Calculated properties

At the GGA-PBEsol level, InAlP2 (P3m1) (-1% biaxial strain in the (11-20) plane) shows a frequency of the lowest Γ-point optical mode (negative values denote imaginary frequencies) of 69.33 cm-1, a mean electronic dielectric constant ε∞ of 9.319 and a directionally averaged long-wavelength refractive index of 3.053. In experiments on InAlP2 (alloy, F-43m), the refractive index is 2.9251 (film, at 1735.21 nm, spectroscopic ellipsometry at 1.735 µm).
According to PET-OMat-S (machine-learned potential), Cu2Al3 intermetallic (#164) (-1.6% (0001) biaxial strain) has a strain energy of 5.592 meV atom⁻¹ and an average in-plane stress (tensile positive) of -3.856 GPa.
According to PET-MAD-S 1.6 (machine-learned potential), pyrite-type PdS2 (Pa-3) has a heat of formation of -0.3 eV atom⁻¹. Experimentally, PdS2 (Pbca) has a formation enthalpy of -0.275 eV/atom.
At the r²SCAN level, Pb4Zr2Sb2O13 (#44) shows a lattice parameter a of 7.545 Å, a b of 7.583 Å, a lattice parameter c of 10.69 Å, a mass per unit volume of 7.941 g cm⁻³, a nearest-neighbor distance averaged over all atoms of 2.076 Å and a shortest center-to-vertex distance in the O coordination polyhedron of 1.970 Å.
At the GGA-PBEsol level, Al5InAs3P3 (#1) (+1.2% axial strain in the [100] direction) shows a strain energy of 1.061 meV atom⁻¹ and an axial stress under uniaxial loading (tensile positive) of 1.285 GPa.
At the GGA-PBEsol level, the manganese cadmium sulfide MnCd2S3 (#119) shows a heat of formation of -0.6 eV atom⁻¹.
According to GGA-PBE, InLiO (P4222) (at 8 GPa) has a lattice parameter a of 6.101 Å, a lattice parameter c of 4.899 Å, a mass per unit volume of 5.019 g cm⁻³, a nearest-neighbor distance averaged over all atoms of 1.898 Å, a shortest center-to-vertex distance in the In coordination polyhedron of 2.220 Å and a longest In–neighbour distance in the first coordination sphere of 2.220 Å.
According to SevenNet-0 (machine-learned potential), PtAgCu2 (P2/m) (+2% biaxial strain in the (001) plane) has a strain energy of 8.700 meV atom⁻¹ and an average in-plane stress (tensile positive) of 4.529 GPa.
According to WC, BAl3N4 (#6) (remark: doubtful: it includes the strain energy of another functional's geometry) has a heat of formation of -1.2 eV atom⁻¹.
At the HSE level, Sc2AlGaO6 (R3) (+2.4% biaxial strain in the (0001) plane, other dimensions held) shows a computed minimum direct energy gap of 5.898 eV.
According to LDA, wurtzite MgTe has a G_VRH of 11.59 GPa, an E_VRH of 31.62 GPa, an elastic stiffness c11 of 55.48 GPa, an elastic stiffness c12 of 32.99 GPa and an elastic stiffness c13 of 28.05 GPa.
At the PET-OMat-S (machine-learned potential) level, the vanadium nitride VN (#186) shows a cell volume per atom of 11 A^3/atom. Measurements on VN (Fm-3m) find a volume of 8.79 Å³/atom (diffraction).
According to PET-OMAD-S (machine-learned potential), LiMgP (Pnma) has a cell volume per atom of 18 A^3/atom.
At the LDA level, Ge2SSe (Amm2) shows a frequency of the lowest Γ-point optical mode (negative values denote imaginary frequencies) of -127.1 cm-1.
At the r²SCAN level, the tantalum tungsten carbide Ta5W2C7 (#166) (+2.25% (0001) biaxial strain) shows a cell volume per atom of 11 A^3/atom.
According to r²SCAN, Hg3ZnS2Se2 (#8) has a mass per unit volume of 7.078 g cm⁻³, a nearest-neighbor distance averaged over all atoms of 2.483 Å, a b of 4.182 Å, a lattice parameter c of 7.249 Å, a lattice parameter β (conventional cell) of 117.4 degrees and an average distance from the Hg site to its 4 nearest neighbors of 2.610 Å.